In2AlGaB2As6 in P1, in the In2AlGaB2P6 lattice
functional: PET-OMat-S (machine-learned potential)
remark: without LO-TO splitting
highest Γ-point phonon frequency: 693 cm^-1

delafossite LaCuO2 in R-3m, under biaxial strain of -1.2% in the (0001) plane
functional: PET-OMAD-S (machine-learned potential)
remark: without LO-TO splitting
highest Γ-point phonon frequency: 633 cm^-1
measured: unstrained LaCuO2 (3-layer polytype, R-3m): highest zone-centre phonon = 652 cm⁻¹ (powder, Raman)

FePt2Zn in P4/mmm
functional: DFT-HSE06
remark: without LO-TO splitting
highest Γ-point phonon frequency: 242 cm^-1

LaAg2InO4 in P-3m1
functional: r²SCAN+D3(BJ)-ATM
remark: without LO-TO splitting
highest Γ-point phonon frequency: 635 cm^-1

PdSnSb2 in Cmmm
functional: PET-OMat-S (machine-learned potential)
remark: without LO-TO splitting
highest Γ-point phonon frequency: 171 cm^-1

Ti2PtNiGe2 in P-4m2
functional: DFT-PBEsol
remark: without LO-TO splitting
highest Γ-point phonon frequency: 295 cm^-1

LaAg2Al2 in I4/mmm, at 1.5 GPa
functional: PET-OMAD-S (machine-learned potential)
remark: doubtful: it relaxed to a cell whose proportions differ from the given one's by over 8%; without LO-TO splitting
highest Γ-point phonon frequency: 350 cm^-1

CoAuIn4 in P4/mmm
functional: PET-OMat-S (machine-learned potential)
remark: without LO-TO splitting
highest Γ-point phonon frequency: 182 cm^-1

ZnMnSn in P4/nmm
functional: DFT-PBEsol
remark: not the ground state; without LO-TO splitting
highest Γ-point phonon frequency: 247 cm^-1

Eu3Mg2Cu2P4 in P-3m1
functional: MACE-MPA-0 (machine-learned potential)
remark: without LO-TO splitting
highest Γ-point phonon frequency: 337 cm^-1

Ti4Pt in R-3m, in the V4Pt lattice
functional: DFT-PBEsol
remark: without LO-TO splitting
highest Γ-point phonon frequency: 323 cm^-1

PtSe in R3m
functional: DFT-HSE06
remark: without LO-TO splitting
highest Γ-point phonon frequency: 242 cm^-1